Simulation summary

Experimentally, Zr2Ag (I4/mmm) has a volume of 21.08 Å³/atom (diffraction). EAM (force field) gives Zr2Ag (I4/mmm) (remark: doubtful: it relaxed to a cell whose proportions differ from the given one's by over 8%) a cell volume per atom of 21.4 Å³ per atom.
r²SCAN predicts that rhombohedral AlPdSr₂ (R3m) has a cell volume per atom of 34.6 Å³ per atom.
MACE-MPA-0 (machine-learned potential) gives tetragonal NiPdCo₂Fe₄ (P4mm) (at p = 2 GPa) (remark: doubtful: it relaxed to a cell whose proportions differ from the given one's by over 8%) a cell volume per atom of 12.2 Å³ per atom.
r²SCAN predicts that cubic Mo₅MgTe₈ (F4̄3m) has a cell volume per atom of 26.8 Å³ per atom.
As measured, C4H10NO5Re (Pca21) at ambient pressure has a volume of 9.40 Å³/atom (100 K, diffraction). rVV10 gives orthorhombic C₄H₁₀NO₅Re (Pca2₁) (at p = 1.5 GPa) a cell volume per atom of 8.7 Å³ per atom.
PBEsol predicts that triclinic Pd₂Si₅GeP₄ (P1) (-3% [010] uniaxial strain) has a cell volume per atom of 16.9 Å³ per atom.
PBEsol gives tetragonal WZnCa₂O₆ (I4/m) a cell volume per atom of 11.7 Å³ per atom.
In experiments on ScB12 (Fm-3m), the volume is 7.80 Å³/atom (diffraction). r²SCAN predicts that ScB12 (Fm-3m) has a cell volume per atom of 7.8 Å³ per atom.
PET-OMat-S (machine-learned potential) predicts that hexagonal Fe₃CrNb₂ (P6₃/mmc) has a cell volume per atom of 13.1 Å³ per atom.
r²SCAN gives PbTi2ZrO6 (Fm-3m) (at 8 GPa) a cell volume per atom of 11.4 Å³ per atom.
PBEsol gives tetragonal Fe₂Zr₂GeSb (I4̄2d) (ferromagnetic) a cell volume per atom of 17.9 Å³ per atom.
PBEsol gives W3MoO12 (Pmmm) a cell volume per atom of 13.8 Å³ per atom.